formula	space group	case	theory	remark	result	experiment
ZrSe3 (zirconium selenide)	P2_1/m, monoclinic	+1.5% uniaxial strain along [100]	GFN1-xTB (tight binding)	-	E(ε) − E(0) 1.350 meV per atom; stress along the uniaxial loading direction (positive for tension) 1.831 GPa	-
BaHfN2	R3m	-1.2% biaxial strain in the (0001) plane	HSE06@PBE	-	theoretical band gap Eg 2.82 eV	unstrained BaHfN2 (P4/nmm): band gap 2.17 eV (polycrystal, optical absorption edge)
B2 RuNb	-	-	PET-OMat-S (machine-learned potential)	-	average volume per atom 16.1 Å3/atom	volume 16.14 Å³/atom (diffraction)
Ta-W-Co compound TaWCo6	P-6m2, hexagonal	+1.5% biaxial strain in the (0001) plane, other dimensions held	LDA	-	average nearest-neighbour interatomic distance 2.461 Å; shortest W–neighbor distance in the first coordination shell 2.530 Å; maximum first-shell bond length around tungsten 2.555 Å	-
Ti-Ru compound TiRu	Pm-3m, cubic	on the lattice of ZrRu	PBEsol	doubtful	mean carrier speed at the Fermi energy 5.202 10⁵ m/s	-
rhombohedral LiNbO3	R3c, rhombohedral	+1.2% uniaxial strain along [0001]	PBE	-	unit-cell parameter a 5.171 Å; length of lattice vector c 14.17 Å; calculated density 4.489 g/cm^3; average nearest-neighbour interatomic distance 1.923 Å; shortest Li–neighbor distance in the first coordination shell 2.082 Å; maximum first-shell bond length around lithium 2.268 Å	unstrained LiNbO3 (ilmenite, R3c): density 4.628 g/cm³ (single crystal); unstrained LiNbO3 (trigonal, R3c): a = 5.148 Å (single crystal)
Re3B (rhenium boride)	Cmcm, orthorhombic	at 12 GPa	WC	-	density of states within about 0.2 eV of the Fermi energy 0.543 states/eV per atom	-
ZrNb3Mo2C3 (zirconium niobium molybdenum carbide)	P3m1, trigonal	-	PBEsol	-	density of states within about 0.2 eV of the Fermi energy 0.501 states/eV per atom	-